## Cu3BiSe4 in #121, tungsten-on-bismuth substitution (W_Bi), 1/4 substitution
DFT (r2SCAN) results
cell parameter a: 5.665 Å
length of lattice vector c: 11.43 Å
avg. dopant–NN distance (4 neighbors): 2.374 Å
relative change in volume per atom: -1.855 %

## WMo2AlN4 in P3m1, (11-20) surface, 4.4 Å film
rev-vdW-DF2 results
remark: doubtful: a missing or small moment may come from starting with too little spin, or none
electronic DOS in a window of about ±0.2 eV centered on the Fermi energy: 0.262 states/eV per atom

## VHf4TaC6 in #1, neutral vanadium antisite on the hafnium site (site 3 of 4), 36-atom simulation cell, with respect to the elemental phases
r²SCAN+SOC results
remark: doubtful: it includes the strain energy of another functional's geometry
ΔEf: 1.90 eV

## InS in Pnnm
DFT (r2SCAN) results
cell parameter a: 4.693 Å
lattice parameter b: 10.67 Å
length of lattice vector c: 3.964 Å
expt.: a = 4.451, b = 10.65, c = 3.946 Å (orthorhombic, single crystal, 275 K, single-crystal X-ray diffraction, on the paper's own axes)

## CaMg5As4 in #164, indium-on-magnesium substitution (In_Mg) (site 1 of 3), 1/35 substitution
DFT (PBEsol) results
remark: doubtful: the k-mesh, or the interpolation on it, may be too coarse
net magnetic moment of the simulation cell (spin only): 0.500 Bohr magnetons
maximum local spin moment: 0.109 Bohr magnetons

## D03 Fe3Ga in #225, nickel-on-gallium substitution (Ni_Ga), x_Ni = 12.5%
vdW-DF2 results
electronic DOS in a window of about ±0.4 eV centered on the Fermi energy: 1.084 states/eV per atom
spin polarisation in the vicinity of the Fermi level: -42.89 %
net magnetic moment of the simulation cell (spin only): 52.08 Bohr magnetons
maximum local spin moment: 2.386 Bohr magnetons

## rocksalt indium nitride in #225
hybrid DFT (HSE06) results
calculated largest spacing between adjacent energy levels near the Fermi level: 0.958 eV
calculated highest occupied to lowest unoccupied eigenvalue gap: 0.958 eV
expt.: InN (phase not stated): band gap 0.7 eV (298 K, low doping, approximate)

## TaSiGe2 in #115
BEEF-vdW results
electronic DOS in a window of about ±0.4 eV centered on the Fermi energy: 0.760 states/eV per atom